DFT results

## ordered Cd0.5Mg0.5Cl2, 2D slab, isotropic in-plane strain of +1.6%
RPBE results
electron affinity (EA): 3.93 eV

## CsI (Fm-3m), +3% biaxial strain in the (111) plane
PBE+D3(BJ) results
relative permittivity ε_r (electronic contribution, averaged over directions): 2.821
n_avg (long-wavelength limit, mean over directions): 1.680
refractive index difference n_e − n_o: -0.015
experimental value: unstrained CsI (Pm-3m): electronic permittivity 3 (mid-infrared, as embedding medium), refractive index 1.74 (infrared)

## FeCoPtRh (#47)
SevenNet-0 (machine-learned potential) results
incompressibility: 165 GPa

## ordered Zr0.5Ti0.5Si (#11)
GGA-PBE results
avg. NN distance at the Zr site (7 neighbors): 2.739 angstrom

## Ba2SrTi3O9 (#164)
GGA-PBEsol results
CBM effective mass: 0.54 m₀

## KI (Pm-3m)
GGA-PBE results
directionally averaged hole effective mass (harmonic mean): 0.890 m₀
G_Hill: 5.34 GPa
Hill-averaged Young's modulus: 14.04 GPa
C11: 31.60 GPa
C12: 3.09 GPa
experimental value: KI (Fm-3m): shear modulus 5.96 GPa, Young's modulus 14 GPa

## Mo2S2SeTe (#156)
LDA results
volume: 19.2 Å³/atom

## VAu4 (#87), +2.4% equibiaxial strain in (110)
GGA-PBE results
remark: doubtful
energy relative to the unstrained structure: 8.882 meV per atom